Computed values

Cs2Se (space group P63/mmc), at 2 GPa | DFT-LDA (remark: doubtful) | hole mass (harmonic mean over directions): 0.660 m_e
Ti3Co3SiGe2 (space group P-62c, no. 190) | DFT (PBEsol) | density of states within about 0.4 eV of the Fermi level: 0.800 states/eV per atom | largest spin moment on one atom: 0.014 μB
SiGe5P8 (space group Pm, no. 6) | hybrid DFT (HSE06) | computed band gap: 0.39 eV
Co2SiGe (space group P4/mmm, no. 123), -2% strain applied along the [110] axis | vdW-DF2 | density of states within about 0.2 eV of the Fermi level: 0.649 states/eV per atom | mean Fermi velocity: 3.593 10⁵ m/s | spin polarisation near the Fermi level: -38.22 % | largest spin moment on one atom: 0.579 μB
CuCo2GaO4 (space group C2/m) | DFT (PBE) (remark: doubtful: it includes the strain energy of another functional's geometry) | formation energy: -0.85 eV/atom
SnSi7C8 (space group P3m1, no. 156) | SevenNet-l3i5 (machine-learned potential) | volume: 11.2 Å³/atom
CoPt (space group Pm-3m), on the lattice of CoFe | EAM (force field) | bulk modulus: 375 GPa
WS2, sheet, +4.5% uniaxial strain along a shortest lattice vector | PBE0@PBE | computed smallest direct gap: 2.679 eV
HfTiSSe3 (space group P3m1, no. 156), -0.75% strain applied along the [11-20] axis | PBE+D3(BJ) | density of states within about 0.2 eV of the Fermi level: 0.162 states/eV per atom | energy relative to the unstrained cell: 0.541 meV/atom | uniaxial stress, positive in tension: -0.904 GPa
Mg2SSe (space group R3m) | DFT (r2SCAN) | lowest optical phonon at the zone centre (negative if imaginary): 45.94 cm⁻¹ | mean electronic relative permittivity: 4.010 | long-wavelength refractive index (mean over directions): 2.002 | birefringence (extraordinary less ordinary index): 0.009
SiO2 (silica) (space group C222_1, no. 20), (100) in-plane biaxial strain of -3% | PBEsol+D3 | computed smallest direct gap: 5.799 eV [experiment: unstrained SiO2 (P42/mnm): optical gap = 8.75 eV (single crystal, 290 K, optical absorption threshold)]
KO3Br (space group R3m, no. 160) | DFT (r2SCAN) | hole mass (harmonic mean over directions): 1.450 m_e
Mn4N (tetramanganese nitride) (space group Pm-3m, no. 221) | SevenNet-l3i5 (machine-learned potential) | shear modulus (Hill average): 87.64 GPa | Young's modulus (Hill average): 225.6 GPa | elastic constant C11: 402.0 GPa | elastic constant C12: 63.95 GPa | elastic constant C44: 54.62 GPa | Poisson's ratio (Hill average): 0.287
Mg10GeBi (space group C2, no. 5), at 1.5 gigapascals | DFT (PBE) | computed band gap: 0.00 eV
AuCu3-type LaBi3 | PET-OMat-S (machine-learned potential) | shear modulus (Hill average): 22.28 GPa | Young's modulus (Hill average): 58.48 GPa | elastic constant C11: 78.48 GPa | elastic constant C12: 38.78 GPa | elastic constant C44: 24.06 GPa | Poisson's ratio (Hill average): 0.313
CuCd (space group Pm-3m, no. 221) | r²SCAN+rVV10 | density of states within about 0.2 eV of the Fermi level: 0.245 states/eV per atom
EuMn2Sb2 (space group P3m1, no. 156), at 6 gigapascals | PBEsol+U (remark: doubtful) | density of states within about 0.2 eV of the Fermi level: 0.382 states/eV per atom | spin polarisation near the Fermi level: 12.52 %
ScBi2SbTe6 (space group R3m, no. 160), under biaxial strain of +2.4% in the (0001) plane, other dimensions fixed | DFT-LDA | electron effective mass: 0.24 m_e
Ir2PtNi (space group Pmmm, no. 47) | DFT-LDA (remark: doubtful: it includes the strain energy of another functional's geometry) | formation energy: 0.11 eV/atom
HfZrRuN3 (space group P2_1/m, no. 11) | DFT (PBE) | formation energy: -1.06 eV/atom
CsPbBrCl2 perovskite (space group P4/mmm, no. 123) | DFT (PBEsol) | hole mass (harmonic mean over directions): 0.153 m_e
KLuS2 (potassium lutetium sulfide) (space group R-3m, no. 166) | PET-OMat-S+D3(BJ) (machine-learned potential) | volume: 24.0 Å³/atom [experiment: volume = 24.61 Å³/atom (301 K, diffraction)]
Rb3Na2Br5 (space group I4/mmm, no. 139), at 6 gigapascals | DFT (PBE) | volume: 29.2 Å³/atom
LaBiGa2O6 (space group P4/mmm), at 2.5 GPa | DFT (PBEsol) | computed smallest direct gap: 2.724 eV
Ga3PSb2 (space group I-4m2, no. 119) | DFT (r2SCAN) | lowest optical phonon at the zone centre (negative if imaginary): 54.54 cm⁻¹
Mo2FeB2 (molybdenum iron boride) (space group P4/mbm, no. 127) | DFT (PBEsol) | lattice constant a: 5.705 Å | lattice constant c: 3.139 Å | density: 8.756 g/cm³ | mean distance to the nearest neighbour: 2.115 Å | shortest distance from Mo to its first shell of neighbours: 2.301 Å | longest distance from Mo to its first shell of neighbours: 2.315 Å [experiment: a = 5.782, c = 3.148 Å (Si2U3 type), density = 8.441 g/cm³]
Sn4S7Se (space group Pm, no. 6), +3% uniaxial deformation along [100], cell otherwise fixed | PBE+D3(BJ) | computed smallest direct gap: 0.983 eV
trigonal selenium, +1% strain applied along the [0001] axis | r²SCAN+rVV10 (remark: doubtful: it relaxed to a cell whose proportions differ from the given one's by over 8%) | volume: 26.8 Å³/atom [experiment: unstrained Se (P3121): volume = 26.10 Å³/atom (diffraction)]
InGaSSe (space group P-6m2) | PET-OMAD-S+D3(BJ) (machine-learned potential) | shear modulus (Hill average): 19.78 GPa | Young's modulus (Hill average): 50.61 GPa | elastic constant C11: 85.25 GPa | elastic constant C12: 30.45 GPa | elastic constant C13: 17.58 GPa | elastic constant C33: 54.33 GPa
ZrTiS4 (space group P-3m1, no. 164) | r²SCAN+D3(BJ)-ATM | elastic constant C33: 37.22 GPa | elastic constant C44: 10.79 GPa | Poisson's ratio (Hill average): 0.215
Co2Ag2In3Al3 (space group Pm, no. 6), (001) in-plane biaxial strain of -3% | PET-OMat-S (machine-learned potential) | volume: 18.0 Å³/atom
IrP2 (iridium diphosphide) (space group P2_1/c, no. 14) | DFT-LDA | electron effective mass: 0.91 m_e